{"formula": "Mo2STeSe2", "sg": "Pm", "xc": "revTPSS", "remark": "doubtful: it includes the strain energy of another functional's geometry", "formation energy from the elements [eV atom⁻¹]": -0.6}
{"formula": "Sc6Se5S", "sg": "C2/m", "case": "(010) slab, 11.4 Å thick", "xc": "r2SCAN+D3(BJ)", "mean density of states in a window of roughly ±0.2 eV centred on E_F [states/eV per atom]": 0.315}
{"formula": "B31 nickel monosilicide", "xc": "PBEsol", "formation energy from the elements [eV atom⁻¹]": -0.6, "experimental value": "formation enthalpy -86.3 kJ/mol"}
{"formula": "cubic trizinc dinitride", "case": "Fe substituting for Zn, 1 of 24 replaced", "xc": "r²SCAN", "calculated electronic gap between occupied and empty levels [eV]": 0.000}
{"formula": "CuWTa2", "sg": "P4/mmm", "case": "(110) slab, 4.6 Å thick", "xc": "HSE03", "calculated VBM–CBM gap [eV]": 0.0}
{"formula": "gallium(III) arsenate", "sg": "C222_1", "xc": "r²SCAN", "unit-cell edge length a [Å]": 7.047, "cell parameter along the b axis [Å]": 7.065, "lattice constant c [Å]": 7.144, "calculated density [g/cc]": 3.896, "⟨d_NN⟩ [Å]": 1.708, "closest atom–atom distance [Å]": 1.684, "experimental value": "a = 7.059, b = 7.089, c = 7.098 Å (powder X-ray diffraction, on the paper's own axes); GaAsO4 (hexagonal, P3121): density 4.2 g/cm³"}
{"formula": "dizirconium carbide", "sg": "R-3m", "case": "(11-20) slab, 8.3 Å thick", "xc": "r²SCAN", "surface formation energy [J m-2]": 2.5}
{"formula": "Y2Sc4Ge3O2", "sg": "I4/mmm", "case": "neutral H interstitial, 33-atom cell", "xc": "r²SCAN", "mean density of states in a window of roughly ±0.4 eV centred on E_F [states/eV per atom]": 0.418}
{"formula": "Ni2LaSi2", "sg": "P4/nmm", "case": "neutral vacant La site, relative to the pure elements, supercell of 30 atoms", "xc": "r2SCAN+rVV10", "formation energy E_f [eV]": 4.9}
{"formula": "Zn2AuTi", "case": "slab model of the (110) surface, thickness ≈ 9 Å, Cd substituted for the outermost Zn", "xc": "rVV10", "mean density of states in a window of roughly ±0.2 eV centred on E_F [states/eV per atom]": 0.600}
{"formula": "ordered Cd0.75Hg0.25S", "sg": "Amm2", "xc": "PBEsol", "average electron effective mass [m_0]": 0.07}
{"formula": "In3BiSe6", "sg": "P2_1/m", "case": "Hf substituting for Bi, 1 of 4 replaced", "xc": "rVV10", "energy of substitution [eV]": -2.1}
{"formula": "NiPdGe", "sg": "P4/nmm", "xc": "rev-vdW-DF2", "mean density of states in a window of roughly ±0.4 eV centred on E_F [states/eV per atom]": 0.243}
{"formula": "ordered Si0.5Ge0.3Sn0.2", "sg": "Imm2", "case": "neutral Ge-on-Sn antisite (next to 2 Ge and 2 Si), relative to the pure elements, supercell of 30 atoms", "xc": "HSE06", "remark": "doubtful: it includes the strain energy of another functional's geometry", "formation energy E_f [eV]": -0.3}
{"formula": "ordered CdS0.25Se0.25Te0.5", "sg": "I-42m", "case": "As substituting for Se, 1 of 4 replaced", "xc": "LDA", "remark": "doubtful: the moment doesn't fit the electron count, so bands are partly filled on this k-mesh", "net μ_spin per cell [Bohr magnetons]": 0.735, "maximum local spin moment [Bohr magnetons]": 0.124}
{"formula": "In5Hf4Mg", "sg": "P4/mmm", "xc": "r2SCAN+D3(BJ)", "formation energy from the elements [eV atom⁻¹]": -0.2}
{"formula": "RhMn3", "sg": "Pm-3m", "case": "(111) slab, 10.3 Å thick", "xc": "HSE06", "mean density of states in a window of roughly ±0.2 eV centred on E_F [states/eV per atom]": 0.404, "spin polarization near the Fermi level [%]": -23.39, "maximum local spin moment [Bohr magnetons]": 3.992}
{"formula": "ordered Mg0.2Cd0.8S0.6Se0.4", "sg": "R3m", "case": "(11-20) slab, 4.2 Å thick", "xc": "r²SCAN", "EA [eV]": 3.6}
{"formula": "LuLiS2", "sg": "I4_1/amd", "xc": "N12", "direction-averaged hole mass m_h (harmonic mean) [m_0]": 0.584}
{"formula": "AuNiY", "sg": "P2_1/c", "case": "Ag substituting for Au, 1 of 8 replaced", "xc": "HSE06", "energy of substitution [eV]": 0.8}
{"formula": "In2Pd4Ca", "sg": "P4_2/mnm", "case": "(100) slab, 11.7 Å thick", "xc": "r²SCAN", "E_vac − E_F [eV]": 3.5}
{"formula": "monoclinic V6C5", "sg": "C2/m", "case": "neutral vacant vanadium site (site 2 of 2), 33-atom host supercell, V-rich regime", "xc": "HSE06", "remark": "doubtful: it includes the strain energy of another functional's geometry", "formation energy E_f [eV]": 4.7}
{"formula": "Sn4MoNb", "sg": "I4/mcm", "case": "Al substituting for Sn, doped with 6.25% aluminum", "xc": "r²SCAN", "mean density of states in a window of roughly ±0.4 eV centred on E_F [states/eV per atom]": 0.573}
{"formula": "Cr3Si-type PtNb3", "case": "Pd substituting for Nb, 1 of 24 replaced", "xc": "r²SCAN", "unit-cell edge length a [Å]": 5.161, "average distance from the dopant site to its 14 nearest neighbors [Å]": 2.993, "change in cell volume per atom [%]": -0.594}
{"formula": "GaZnAg", "sg": "I4mm", "case": "(100) slab, 12.1 Å thick", "xc": "PBEsol", "E_vac − E_F [eV]": 4.2}
{"formula": "NbK2Cl2Br4", "sg": "C2/m", "case": "(110) slab, 11.7 Å thick", "xc": "r²SCAN", "⟨d_NN⟩ [Å]": 2.669, "slab thickness between the outermost nuclei [Å]": 9.236, "closest atom–atom distance [Å]": 2.390}
{"formula": "GdRu2B2", "sg": "Fddd", "case": "(010) surface, 8.9 Å film", "xc": "LDA+U", "E_vac − E_F [eV]": 4.4}
{"formula": "monoclinic NbTe2", "sg": "C2/m", "case": "Mg substituting for Nb (site 2 of 2), 1 in 9", "xc": "optB88-vdW", "mean density of states in a window of roughly ±0.4 eV centred on E_F [states/eV per atom]": 0.575}
{"formula": "FePd3Au", "sg": "C2/c", "case": "(001) surface, 9.0 Å film", "xc": "EAM (force field)", "surface formation energy [J m-2]": 1.4}
{"formula": "RuMgLi2O4", "sg": "P2/m", "xc": "CAM-B3LYP", "calculated electronic gap between occupied and empty levels [eV]": 5.310, "maximum local spin moment [Bohr magnetons]": 1.333}
{"formula": "Al4Cu3", "sg": "R-3m", "case": "(11-20) slab, 5.6 Å thick", "xc": "optB88-vdW", "E_vac − E_F [eV]": 4.2}
{"formula": "BiSb7P6Se2", "sg": "Cm", "xc": "PBEsol", "calculated density [g/cc]": 6.196, "⟨d_NN⟩ [Å]": 2.674, "unit-cell edge length a [Å]": 14.12, "cell parameter along the b axis [Å]": 7.647, "lattice constant c [Å]": 8.651, "lattice angle β of the conventional cell [deg]": 126.3}